[hybrid DFT (HSE06)] CuIn3P2Se2 (P-4m2): computed min. direct gap = 0.90 eV
[hybrid DFT (HSE06)] rock-salt SrPo: computed min. direct gap = 2.34 eV, computed Eg^SOC = 1.42 eV, ρ = 6.13 g/cc, energy relative to competing phases = -354 meV per atom [experiment: density 6.3 g/cm³ (halite type)]
[HSE06+D3] HfS3 (P21/m): computed min. direct gap = 1.97 eV, ρ = 5.83 g/cc, energy relative to competing phases = -75 meV per atom [experiment: density 5.7 g/cm³; HfS3 (monoclinic ZrSe3-type, P21/m): smallest direct gap 2.3 eV (nanostructure, UV-vis-NIR absorption)]
[PBE0] VOF2 (I4cm, no. 108): computed min. direct gap = 4.89 eV, ρ = 3.22 g/cc, energy relative to competing phases = 15 meV per atom [experiment: VOF2 (phase not stated): density 3.396 g/cm³ (293 K, pycnometry)]
[hybrid DFT (HSE06)] SrSn3Se4 (Pm, no. 6): computed min. direct gap = 1.02 eV
[hybrid DFT (HSE06)] RbCu3Se2 (C2/m, no. 12): computed min. direct gap = 1.09 eV, ρ = 5.65 g/cc, energy relative to competing phases = 15 meV per atom
[hybrid DFT (HSE06)] BaGaF5 (P212121, no. 19): computed min. direct gap = 8.61 eV, computed Eg^SOC = 8.59 eV
[r2SCAN+U] karrooite (MgTi2O5) (Cmcm): computed min. direct gap = 3.49 eV [experiment: band gap 3.6 eV (298 K)]
[hybrid DFT (HSE06)] La(CN2)Cl (P21/m, no. 11): computed min. direct gap = 5.05 eV
[HSE06+D3] AgCuMgSiTe4 (I-4, no. 82): computed min. direct gap = 1.67 eV, ρ = 5.44 g/cc
[hybrid DFT (HSE06)] CsNdMnS3 (Cmcm, no. 63) (remark: 4f levels left out): computed min. direct gap = 3.01 eV
[hybrid DFT (HSE06)] half-Heusler NdPdBi (remark: 4f levels left out): computed min. direct gap = 0.76 eV
[hybrid DFT (HSE06)] BaCu2SnS4 (P3121, no. 152): computed min. direct gap = 1.61 eV [experiment: band gap 1.96 eV (powder, 295 K, diffuse reflectance)]
[hybrid DFT (HSE06)] KGdThTe6 (Amm2, no. 38): computed min. direct gap = 0.42 eV
[HSE06+D3] Ca(OH)I (P63mc, no. 186): computed min. direct gap = 4.51 eV, ρ = 4.03 g/cc, energy relative to competing phases = 28 meV per atom
[HSEsol] Hg2CdTeSe2 (I-4m2, no. 119): computed min. direct gap = 0.16 eV, ρ = 7.37 g/cc, energy relative to competing phases = 14 meV per atom
[hybrid DFT (HSE06)] ZrTe4 (P21/m, no. 11): computed min. direct gap = 0.63 eV
[hybrid DFT (HSE06)] CaTe2O5 (P21/c, no. 14): computed min. direct gap = 4.82 eV, computed Eg^SOC = 4.70 eV
[r2SCANh] Cu2GaO2(BO3) (P21/c): computed min. direct gap = 3.05 eV, ρ = 5.59 g/cc, energy relative to competing phases = 13 meV per atom
[hybrid DFT (HSE06)] α-PbO2-type GeO2: computed min. direct gap = 3.90 eV [experiment: GeO2 (rutile, P42/mnm): band gap 4.68 eV]
[hybrid DFT (HSE06)] Ca3IrO6 (R-3, no. 148): computed min. direct gap = 2.25 eV
[hybrid DFT (HSE06)] Tl2MgF4 (I4/mmm, no. 139): computed min. direct gap = 4.70 eV, computed Eg^SOC = 4.49 eV
[hybrid DFT (HSE06)] Cs4IrO4 (C2/m, no. 12): computed min. direct gap = 2.27 eV
[hybrid DFT (HSE06)] AgAsO3 (R-3): computed min. direct gap = 2.21 eV
[hybrid DFT (HSE06)] CuHg2AlTe4 (I-42m, no. 121): computed min. direct gap = 0.98 eV
[hybrid DFT (HSE06)] Sr3CaO4 (Cmmm, no. 65): computed min. direct gap = 4.84 eV, computed Eg^SOC = 4.78 eV
[hybrid DFT (HSE06)] AgCuCdSiSe4 (I-4, no. 82): computed min. direct gap = 1.38 eV
[hybrid DFT (HSE06)] SrGa2(SeO3)4 (P-1, no. 2): computed min. direct gap = 5.72 eV, computed Eg^SOC = 5.69 eV
[hybrid DFT (HSE06)] BiCuO2 (P21/m): computed min. direct gap = 2.17 eV
[HSE06+D3] LiGeI3 (Cmc21, no. 36): computed min. direct gap = 3.00 eV, ρ = 4.93 g/cc, energy relative to competing phases = 24 meV per atom
[hybrid DFT (HSE06)] LaSc3Te6 (P21/m): computed min. direct gap = 0.49 eV
[hybrid DFT (HSE06)] Ca10Al6Ge9 (R-3m): computed min. direct gap = 0.32 eV